Computed values

Measurements on YRh (Pm-3m) find a volume of 19.77 Å³/atom (diffraction). At the r2SCAN level, B2 YRh shows a volume of 19.9 Å³/atom.
In experiments on HoIr (Pm-3m), the volume is 19.36 Å³/atom (diffraction). According to MS2, HoIr in #221 has a volume of 19.0 Å³/atom.